First-principles data

HfTiGe$_2$O$_8$ (space group Imm2), +0.75% biaxial strain in the (001) plane; PET-OMat-S (machine-learned potential); energy relative to the unstrained cell 1.162 meV/atom; mean in-plane stress, positive in tension 2.274 GPa
MoCo$_3$B$_2$ (space group P6/mmm); RPA@PBEsol (remark: doubtful: it includes the strain energy of another functional's geometry); energy of formation -0.10 eV per atom
Pd$_3$Au$_4$ (space group Immm); EAM (force field); volume 16.0 Å³ per atom
Cr$_4$Al$_{11}$ (space group P$\bar{1}$), at 4 GPa; GGA-PBEsol (remark: doubtful: the cells may differ in a second way, such as a distortion that only some of them made, so their differences needn't come from the stated change); volume 13.8 Å³ per atom
GeCSn6 (space group Cmm2); HSE; computed band gap 0.00 eV
ordered Rb$_{0.8}$K$_{0.2}$H (space group R$\bar{3}$m); HSE; computed smallest direct gap 4.004 eV
Pt$_2$Si$_3$ (space group P6$_3$/mmc); r²SCAN; lattice constant a 3.910 Å; lattice constant c 12.02 Å; density 9.904 g/cm³; mean distance to the nearest neighbour 2.463 Å; shortest distance from Si to its first shell of neighbours 2.420 Å; longest distance from Si to its first shell of neighbours 2.738 Å [expt.: Pt2Si3 (P63/mmc): a = 3.841, c = 11.924 Å (film, X-ray diffraction)]
melilite-type Sr$_2$MnGe$_2$OS$_6$, spins ferromagnetic; GGA-PBEsol; net moment 0.42 μB per atom
NaAg2AlCl6 (space group R3), under biaxial strain of +1.6% in the (10-10) plane; GGA-PBEsol; hole mass (harmonic mean over directions) 3.563 m_e; energy relative to the unstrained cell 0.855 meV/atom; mean in-plane stress, positive in tension 0.613 GPa
delta-GaSe (space group P6$_3$mc); PBE0; computed band gap 2.51 eV [expt.: GaSe (P63mc): band gap = 2.3 eV (film, 3 layers, 77 K, scanning tunnelling spectroscopy)]
C$_2$H$_4$FNS (space group P$\bar{1}$), at 2 GPa; rev-vdW-DF2; volume 9.8 Å³ per atom
C$_7$H$_6$FN$_3$O$_4$S$_2$ (space group P1), -1.2% biaxial strain in the (001) plane; optB88-vdW; computed band gap 3.49 eV
SnGe$_4$Se$_2$Te$_3$ (space group R3m); r²SCAN (remark: doubtful: it includes the strain energy of another functional's geometry); energy of formation -0.09 eV per atom
LaAgO$_2$ (space group P6$_3$/mmc), on the lattice of GdAgO2; HSE; computed band gap 4.21 eV
Sr$_6$N$_2$BiAs (space group Fm$\bar{3}$m); HSE; computed band gap 1.09 eV
La2CoIr3B4C2 (space group P42/mcm); MACE-MPA-0 (machine-learned potential); volume 12.8 Å³ per atom